First-principles data

Within LDA, intermetallic Cu2CoPtAl4 in Cmmm, orthorhombic (+2% isotropic strain within the (100) plane) is found to have a density of states N(E) averaged over approximately EF ± 0.2 eV of 0.399 states/eV per atom, a spin polarization near the Fermi level of -3.61 % and a maximum local spin moment of 0.144 μB. VW3 in Cmmm was studied in optB88-vdW, where its density of states N(E) averaged over approximately EF ± 0.2 eV equals 0.501 states/eV per atom and its average band velocity magnitude at EF equals 6.102 10⁵ m/s. rock-salt ZrN in Fm-3m was studied in PBEsol, where its density of states N(E) averaged over approximately EF ± 0.2 eV equals 0.314 states/eV per atom, its average band velocity magnitude at EF equals 10.73 10⁵ m/s, its polycrystalline shear modulus in the Voigt-Reuss-Hill approximation equals 166.7 GPa, its VRH Young's modulus equals 415.1 GPa, its elastic stiffness constant C11 equals 595.3 GPa and its elastic stiffness constant C12 equals 109.2 GPa. In the lab, ZrN (Fm-3m) shows a shear modulus of 160 GPa, a Young's modulus of 510 GPa (fcc), a C11 of 471 GPa (295 K, neutron scattering) and a C12 of 88 GPa (rock salt). Within LDA, ordered Mg0.5Cd0.5Te in P4/mmm, tetragonal (uniaxial strain ∥ [001]: -1.5%, transverse dimensions constant) is found to have a density of states N(E) averaged over approximately EF ± 0.2 eV of 0.268 states/eV per atom, an average band velocity magnitude at EF of 4.869 10⁵ m/s, a total energy per atom referenced to zero strain of 2.023 meV/atom and an axial stress under uniaxial loading (tensile positive) of -1.714 GPa. Within rev-vdW-DF2, ordered CdS0.5Se0.5 in R-3m, rhombohedral (remark: doubtful) is found to have a density of states N(E) averaged over approximately EF ± 0.2 eV of 0.133 states/eV per atom. AgCo2Sn in Pmm2 was studied in PBEsol (remark: doubtful), where its density of states N(E) averaged over approximately EF ± 0.2 eV equals 1.315 states/eV per atom. Within PBEsol, AsGa2In3N4 in Imm2, orthorhombic is found to have a density of states N(E) averaged over approximately EF ± 0.2 eV of 0.083 states/eV per atom. Cu2GeO4 in I-42m (on the lattice of Cu2SiO4) was studied in PBEsol, where its density of states N(E) averaged over approximately EF ± 0.2 eV equals 0.429 states/eV per atom.